[DFT-LDA] MgCd3HgTe5 (Imm2): harmonic mean of the directional hole effective masses = 0.120 m₀
[r²SCAN] LT-PtTiGe (remark: doubtful): static k value = 23
[PW91] ordered Ga₀.₅Al₀.₅N (No. 156), V_Al⁰, 36-atom simulation cell, with respect to the elemental phases (remark: doubtful: it includes the strain energy of another functional's geometry): defect formation enthalpy ΔH_f = 8.9 eV
[r²SCAN] Pb3GeSn2 (Imm2), (010) surface, 13.9 Å film (remark: doubtful): electronic DOS in a window of about ±0.2 eV centered on the Fermi energy = 0.185 states/eV per atom
[PBE+D3(BJ)] ordered Zr₀.₅Ti₀.₅Te₂ (No. 10), sheet, layer number N = 1: cleaving energy = 0.6 J m⁻²
[GGA-PBEsol] scandium gallium aluminum nitride ScGa₃Al₂N₆ (No. 8): bulk modulus = 182 GPa
[TPSS] ordered Ga₀.₄Al₀.₆As(100) slab (No. 44), 8.1 Å thick layer: ionization potential (IP) = 5.3 eV
[DFT-LDA] cobalt nickel silicide CoNiSi₄ (No. 59), (100) slab, 5.7 Å thick layer (remark: doubtful: it includes the strain energy of another functional's geometry): surface formation energy = 2.0 J m⁻²
[GGA-PBEsol] Ta₂CAl(112̄0) slab (No. 166), 9.2 Å thick layer: average nearest-neighbor distance ⟨d_NN⟩ = 2.298 angstrom, extent of the slab's atomic coordinates along the surface normal = 7.736 angstrom, shortest interatomic distance = 2.078 angstrom
[GGA-PBE] In3Ga3AsP5 (Cm) (remark: doubtful: it includes the strain energy of another functional's geometry): ΔE_f = -0.3 eV/atom
[MACE-MPA-0 (machine-learned potential)] β-Y₂Si₂O₇(110) slab (No. 12), 10.7 Å thick layer: surface formation energy = 1.0 J m⁻²
[DFT-LDA] magnesium tin oxide MgSn₂O₄ (No. 74), Sn_Mg⁰, supercell of 28 atoms: average outward breathing displacement of the defect's nearest neighbours = 0.291 angstrom, max. displacement of host atoms = 0.392 angstrom
[r²SCAN] magnesium silver antimonide Mg₁₄AgSb (No. 187), Sb_Mg⁰ (next to 2 Ag and 10 Mg), 32-atom simulation cell, with respect to the elemental phases: defect formation enthalpy ΔH_f = -0.4 eV
[MACE-MPA-0 (machine-learned potential)] Sr₂HgBi₂ intermetallic (No. 72): Debye temperature (elastic) = 112.4 K
[GGA-PBE] silver copper bromide AgCuBr₂ (No. 160): a = 4.173 angstrom, c lattice constant = 21.44 angstrom
[GGA-PBE] ε-Ag3Sn (Pmmn), (100) surface, 9.8 Å film: vacuum work function = 4.4 eV
[PBE+D3(BJ)] ordered AlSb₀.₇₅As₀.₂₅ (No. 215): harmonic mean of the directional hole effective masses = 0.184 m₀
[GGA-PBEsol] Ta2NbWAl12 (Pmmm), neutral Al vacancy (site 6 of 6), 32-atom cell: average outward breathing displacement of the defect's nearest neighbours = -0.063 angstrom, max. displacement of host atoms = 0.138 angstrom
[SCAN] CSi₃ (No. 12): calculated band gap E_g = 0.0 eV
[GGA-PBEsol] TaInS₂Se₂(001) slab (No. 14), 6.3 Å thick layer: electron affinity = 4.9 eV
[WC] NbWTe3S, sheet: electronic DOS in a window of about ±0.4 eV centered on the Fermi energy = 0.641 states/eV per atom
[GGA-PBE] nickel silicide Ni₂Si (No. 62), (100) slab, 4.9 Å thick layer (remark: doubtful: it includes the strain energy of another functional's geometry): surface formation energy = 1.8 J m⁻²
[r2SCAN+D3(BJ)] TaSSe (No. 11), sheet, 5-layer: vacuum work function = 5.0 eV
[DFT-LDA] ordered PtS₀.₂₅SeTe₀.₇₅ (No. 6): calculated band gap E_g = 0.0 eV
[DFT-LDA] Li2CuO2 (Immm): mean atomic volume = 9 Å³/atom; vs experiment: volume = 9.80 Å³/atom (diffraction)
[GGA-PBEsol] Zr₂CO (No. 166): electronic DOS in a window of about ±0.4 eV centered on the Fermi energy = 0.302 states/eV per atom
[GW (G₀W₀@PBE)] cubic SrTiO3 (Pm-3m): calculated band gap E_g = 3.3 eV; vs experiment: band gap = 3.18 eV (cubic perovskite)
[PBE+D3(BJ)] Y2C2IBr (Cm), sheet, 1 layer (remark: doubtful): cleaving energy = 0.3 J m⁻²
[TPSS] 211 MAX phase AlV₂C, Vac_V⁰, supercell of 32 atoms: electronic DOS in a window of about ±0.4 eV centered on the Fermi energy = 0.548 states/eV per atom
[PW91] GeSiN₂O(100) slab (No. 4), 9.6 Å thick layer: electron affinity = 3.9 eV
[r²SCAN] zinc blende ZnS(110) slab (No. 216), 15.4 Å thick layer: average nearest-neighbor distance ⟨d_NN⟩ = 2.299 angstrom, extent of the slab's atomic coordinates along the surface normal = 13.59 angstrom, shortest interatomic distance = 2.251 angstrom
[DFT-LDA] CsBrF(110) slab (No. 139), 6.1 Å thick layer: electron affinity = 3.1 eV